First-principles data

Compound, Symmetry, System, measured, Theory, Cell volume per atom [Å³ per atom]
Sc2InAl2N5, R-3m, uniaxially strained by +2% along [0001], -, DFT (PBE), 10.8
tantalum phosphide, P-6m2, -, -, r2SCAN meta-GGA, 15.8
HfZrNbN3, P3m1, -, -, r²SCAN+SOC, 11.4
CoAg3, P-6m2, -, -, EAM (force field), 15.7
Na4BaN2, I4_1/amd, pressure: 6 GPa, -, PW91, 19.5
cubic perovskite potassium lead tribromide, -, -, -, revPBE+D3(BJ), 41.2
CdHg3Zn2Te6, P3m1, -, -, SevenNet-l3i5 (machine-learned potential), 34.4
Si7C3, Imm2, pressure: 4 GPa, -, PET-OMat-S (machine-learned potential), 14.0
KLiTa2O6, R3, +3% uniaxial strain along [0001], -, SevenNet-l3i5 (machine-learned potential), 13.1
NbSeTe, P6_3mc, -, -, rev-vdW-DF2, 24.5
NaCaNi2F7, Imma, -, -, PBE+U, 12.7
LaPd2Ge2, I4/mmm, pressure: 6 GPa, -, DFT (PBEsol), 18.2
Ga3AlN4, Pm, "38% unlike-species pairs, Pm ordering", -, DFT (PBEsol), 11.1
Sr2ScTaO6, C2/m, -, -, SevenNet-0+D3(BJ) (machine-learned potential), 13.2
GaAlSb2, R3m, uniaxially strained by -2.25% along [0001], -, DFT (PBEsol), 28.6
SrRuO3, I4/mcm, at 5 GPa, SrRuO3 (Pnma) at ambient pressure: volume = 12.08 Å³/atom (diffraction), PET-OMat-S (machine-learned potential), 12.1
EuNi2As2, I4/mmm, -, -, MACE-MPA-0 (machine-learned potential), 17.0
Sr2AgAuAs2, P-6m2, -, -, DFT (PBE), 25.5
GeSi6, R3m, -1% biaxial strain in the (0001) plane, -, MACE-MPA-0 (machine-learned potential), 20.5
Sc2Y2Al3N7, Cm, -, -, DFT (PBEsol), 11.4
MnZn3, P4/mmm, biaxially strained by -0.8% in the (001) plane, unstrained MnZn3 (Pm-3m): volume = 14.38 Å³/atom (diffraction), DFT (PBE), 13.7
Fe2Co3Pt3, Fmmm, -, -, DFT (PBEsol), 12.6
WAlN2, P3m1, biaxially strained by +2.4% in the (0001) plane, -, AM05, 11.4
TaSiCSn, Pmm2, at 7.5 GPa, -, PET-OMat-S (machine-learned potential), 16.2